Simulation summary

## orthorhombic Fe7C3 (Pnma, #62)
OFR2 results
spin magnetic moment of Fe: 2.00 Bohr magnetons

## B2 GaRu (Pm-3m, #221)
PET-OMATPES (a learned potential that was trained on r2SCAN), at its own relaxed structure and not DFT's results
atomic volume: 13.5 Å³/atom
experimental value: volume 13.64 Å³/atom (diffraction)

## SnVRh2 (I4/mmm, #139)
vdW-DF-cx results
total magnetic moment per atom: 0.30 μB per atom

## Pb2Nb2O15Se4 (C2/c, #15)
r2SCAN+D3 results
ΔH_f: -1.59 eV atom⁻¹

## Ga2Ru (Fddd, #70)
PET-OMat (a learned potential that was trained on PBE), at its own relaxed structure and not DFT's results
ΔH_f: -0.35 eV atom⁻¹
experimental value: formation enthalpy -123 kJ/mol (powder, high-temperature direct synthesis calorimetry)

## CsIO3 (R3m, #160)
LDA results
calculated E_g^dir: 2.47 eV
experimental value: band gap 4.2 eV (powder)

## Ru2USi2 (I4/mmm, #139)
GGA-PBEsol results
spin magnetic moment of U: 1.58 Bohr magnetons
experimental value: ordered moment 0.03 μB (for U, low temperature ordered moment)

## EuIn2As2 (P63/mmc)
LAK results
total magnetic moment per atom: 1.40 μB per atom
experimental value: saturation moment per atom 1.38 μB (single crystal, in a saturating field, 2 K, magnetization isotherm)

## Bi4O9B2 (P2_1/c, #14)
HSEsol results
remark: of the electrons alone, at long wavelengths
refractive index n: 2.19
double refraction: 0.0388

## BiTeI (P3m1, #156), using the r2SCAN-rVV10 relaxed structure
r2SCAN+rVV10 with independent particles and G0W0's gap results
remark: at long wavelengths
refractive index n: 3.29
double refraction: 0.208

## D03 GaFe3
MS2 results
total magnetic moment per atom: 0.59 μB per atom

## Ag3Ba4Ge20 (Pm-3n, #223)
HSE results
remark: perhaps far from converged in the k-mesh
Debye temperature: 238 K
experimental value: Debye temperature 240 K (type-I clathrate, diffraction, single-crystal XRD ADPs)